Simulation summary

HSE06 run on MgInAlO4 (R3m, rhombohedral), uniaxial strain ε = +1% along [1-100] finished: calculated band gap = 4.27 eV
HSEsol run on cubic PbHfO3 (Pm-3m, cubic) finished: calculated band gap = 3.42 eV; vs experimental value: PbHfO3 (perovskite, Pbam): band gap 3.4 eV (optical measurement)
GW (G0W0 from PBEsol) run on ordered Sc0.5In0.5N (R-3m, rhombohedral), under an applied pressure of 12 GPa finished: calculated band gap = 3.15 eV
PBEsol run on calcite-type GaBO3 (R-3c, rhombohedral), +3% equibiaxial strain in (10-10) finished: calculated band gap = 3.57 eV
PBEsol run on TiZn2 (Fd-3m, cubic) finished: calculated band gap = 0.00 eV
HSE06 run on InGaAs2 (P3m1) finished: calculated band gap = 0.20 eV; vs experimental value: Ga0.5In0.5As (alloy, F-43m): band gap 0.81 eV
LDA run on Pd2Se3S (Pc) finished: calculated band gap = 0.00 eV
PBE0@PBE run on InAuP2O6 (C2, monoclinic) finished: calculated band gap = 2.42 eV
LDA run on TiN (P63/mmc, hexagonal), lattice fixed to that of MoN finished: calculated band gap = 0.00 eV; vs experimental value: unstrained TiN (phase not stated): band gap 0 eV (metallic, no gap)
HSE06@PBE run on BaPbO2 (Pma2), +1% uniaxial strain along [100] finished: calculated band gap = 2.50 eV
HSE06@PBE run on spinel CdIn2O4 (Fd-3m, cubic) finished: calculated band gap = 2.28 eV
LAK run on hexagonal diamond Si (P63/mmc), -1% biaxial strain in the (10-10) plane finished: calculated band gap = 0.85 eV; vs experimental value: unstrained Si (4H, P63/mmc): optical gap 1.2 eV (single crystal)
HSE06@PBE run on beta-Ga2O3, +1% equibiaxial strain in (001) finished: calculated band gap = 3.50 eV; vs experimental value: unstrained Ga2O3 (C2/m): band gap 4.9 eV (direct)
SCAN run on SnGeS2 (Pmc21) finished: calculated band gap = 1.08 eV
B3LYP run on HfSiO4 (F-43m) finished: calculated band gap = 6.61 eV; vs experimental value: HfSiO4 (amorphous): band gap 6.0 eV
HSE06@PBE run on CuPt-ordered AlGaAs2 (R3m) finished: calculated band gap = 1.36 eV
HSEsol run on Gd2O3 (P-4m2) finished: calculated band gap = 2.61 eV; vs experimental value: Gd2O3 (Ia-3): band gap 5.2 eV
PBE0@PBE run on h-BN (P63/mmc, hexagonal), uniaxial strain ε = +0.75% along [1-100] finished: calculated band gap = 5.53 eV; vs experimental value: unstrained BN (hexagonal (h-BN), P63/mmc): band gap 5.8 eV (reflection)
MS2 run on GaAl2As3 (P3m1, trigonal), uniaxial strain ε = -1.6% along [1-100] finished: calculated band gap = 1.51 eV
PBE run on PdNi3Ge4 (Pm, monoclinic), under an applied pressure of 15 GPa finished: calculated band gap = 0.00 eV
PBE run on ScAgOS (I-4m2, tetragonal) finished: calculated band gap = 0.29 eV
PBEsol run on Nb4TaVC2N4 (Cm, monoclinic), uniaxial strain ε = -1% along [100] finished: calculated band gap = 0.00 eV
PBE0 run on CsKO (F-43m), +0.8% biaxial strain in the (111) plane finished: calculated band gap = 3.87 eV
vdW-DF-cx run on MoSSe (P-3m1, trigonal) finished: calculated band gap = 0.53 eV; vs experimental value: MoSSe (Janus 1H monolayer, P3m1): optical gap 1.75 eV (monolayer, 77 K, photoluminescence)
r2SCAN run on NbMoRuCo (Pmmm, orthorhombic), +0.5% equibiaxial strain in (100) finished: calculated band gap = 0.00 eV
r²SCAN+rVV10 run on PtPd2Ni3Si3 (Pm) finished: calculated band gap = 0.00 eV
WC run on cubic perovskite SrNbO3, +1.2% equibiaxial strain in (001) finished: calculated band gap = 0.00 eV
HSE06@PBE run on GaBP2 (P3m1, trigonal), -1.6% equibiaxial strain in (0001) finished: calculated band gap = 0.80 eV
revTPSS run on ScPb2TaO6 (Pmm2, orthorhombic), +2% biaxial strain in (001), no Poisson relaxation finished: calculated band gap = 2.60 eV
PBE+D3 run on zinc-blende GaAs (F-43m) finished: calculated band gap = 0.29 eV; vs experimental value: band gap 1.42 eV (cubic, direct)
HSEsol run on TiSiC2 (P3m1, trigonal) finished: calculated band gap = 1.82 eV
LDA run on ordered Sc0.5In0.25Al0.25N (P2/m, monoclinic), -1% equibiaxial strain in (001) finished: calculated band gap = 1.22 eV